## Ca$_{3}$BiI$_{3}$ (No. 47)
r²SCAN+rVV10 results
shear modulus of elasticity: 15 GPa
elastic modulus (E): 38 GPa

## LuScC (No. 146)
r²SCAN results
shear modulus of elasticity: 59 GPa
elastic modulus (E): 144 GPa

## LaWSbO6 (P212121)
GGA-PBEsol results
shear modulus of elasticity: 25 GPa
elastic modulus (E): 65 GPa

## Ni2Zn3 (I4/mmm)
r²SCAN results
shear modulus of elasticity: 56 GPa
elastic modulus (E): 148 GPa

## Cu(NO3)2 (I41/a)
r²SCAN+U+rVV10 results
shear modulus of elasticity: 6 GPa
elastic modulus (E): 17 GPa

## (VO)$_{2}$P$_{2}$O$_{7}$ (No. 60)
r²SCAN results
shear modulus of elasticity: 65 GPa
elastic modulus (E): 150 GPa

## BaPtSn2 (Cmcm)
r²SCAN results
shear modulus of elasticity: 21 GPa
elastic modulus (E): 57 GPa

## C15 ZrFe$_{2}$ (No. 227)
GGA-PBEsol results
shear modulus of elasticity: 74 GPa
elastic modulus (E): 195 GPa
experimental value: shear modulus 75.6 GPa (C15 Laves, polycrystal, corrected for porosity, ultrasonic pulse-echo), Young's modulus 186 GPa (polycrystal, sound velocities)

## NbRuSi2 (Pbam)
r²SCAN results
shear modulus of elasticity: 109 GPa
elastic modulus (E): 280 GPa

## InAl2P3 (Cmc21)
r²SCAN+rVV10 results
shear modulus of elasticity: 44 GPa
elastic modulus (E): 112 GPa

## CsAgHfSe$_{2}$S (No. 11)
r²SCAN+rVV10 results
shear modulus of elasticity: 22 GPa
elastic modulus (E): 55 GPa

## Ti$_{3}$Co$_{2}$ (No. 123)
r²SCAN results
shear modulus of elasticity: 77 GPa
elastic modulus (E): 197 GPa

## Re$_{2}$Al (No. 139)
r²SCAN results
shear modulus of elasticity: 154 GPa
elastic modulus (E): 389 GPa

## Zn$_{2}$Al$_{3}$Sb$_{3}$Te$_{2}$ (No. 5)
r²SCAN results
shear modulus of elasticity: 28 GPa
elastic modulus (E): 72 GPa

## CuBeAlO$_{4}$ (No. 62)
r²SCAN+U results
shear modulus of elasticity: 136 GPa
elastic modulus (E): 337 GPa

## ScHfZrCo$_{3}$Si$_{3}$ (No. 33)
r²SCAN results
shear modulus of elasticity: 94 GPa
elastic modulus (E): 235 GPa

## MoGaAl (No. 63)
r²SCAN+rVV10 results
shear modulus of elasticity: 111 GPa
elastic modulus (E): 272 GPa

## CsBH$_{4}$ (No. 216)
r²SCAN+rVV10 results
shear modulus of elasticity: 7 GPa
elastic modulus (E): 18 GPa

## BaTa$_{26}$W$_{20}$As$_{4}$ (No. 123)
r²SCAN+rVV10 results
shear modulus of elasticity: 71 GPa
elastic modulus (E): 189 GPa

## La$_{2}$Cu$_{3}$O$_{2}$ (No. 164)
r²SCAN results
shear modulus of elasticity: 22 GPa
elastic modulus (E): 60 GPa

## Zr20Sb12N3I (P-31m)
r²SCAN results
shear modulus of elasticity: 58 GPa
elastic modulus (E): 147 GPa

## Ca4TiSn3O12 (P-1)
r²SCAN results
shear modulus of elasticity: 94 GPa
elastic modulus (E): 239 GPa

## Ni2BeB3 (Cmcm)
r²SCAN results
shear modulus of elasticity: 87 GPa
elastic modulus (E): 231 GPa

## CsOH (Cmc21)
r²SCAN results
shear modulus of elasticity: 11 GPa
elastic modulus (E): 28 GPa

## NaHf$_{4}$Cu$_{2}$Si$_{4}$P$_{2}$Se$_{2}$Cl (No. 139)
r²SCAN+rVV10 results
shear modulus of elasticity: 46 GPa
elastic modulus (E): 116 GPa

## RbCu5Au4Ge4 (I4/mcm)
GGA-PBEsol results
shear modulus of elasticity: 34 GPa
elastic modulus (E): 91 GPa

## Sr2CuSiH (P63/mmc)
r²SCAN+rVV10 results
shear modulus of elasticity: 22 GPa
elastic modulus (E): 54 GPa

## KNb$_{2}$N$_{3}$ (No. 166)
r²SCAN results
shear modulus of elasticity: 104 GPa
elastic modulus (E): 262 GPa

## Nd2MgGe2 (P4/mbm)
r²SCAN results
shear modulus of elasticity: 52 GPa
elastic modulus (E): 125 GPa

## marcasite-type NiSb$_{2}$
r²SCAN results
shear modulus of elasticity: 49 GPa
elastic modulus (E): 126 GPa

## paramelaconite (Cu$_{4}$O$_{3}$)
r²SCAN+U+rVV10 results
shear modulus of elasticity: 20 GPa
elastic modulus (E): 57 GPa

## Li$_{3}$GeTeSe$_{2}$ (No. 14)
r²SCAN+rVV10 results
shear modulus of elasticity: 12 GPa
elastic modulus (E): 30 GPa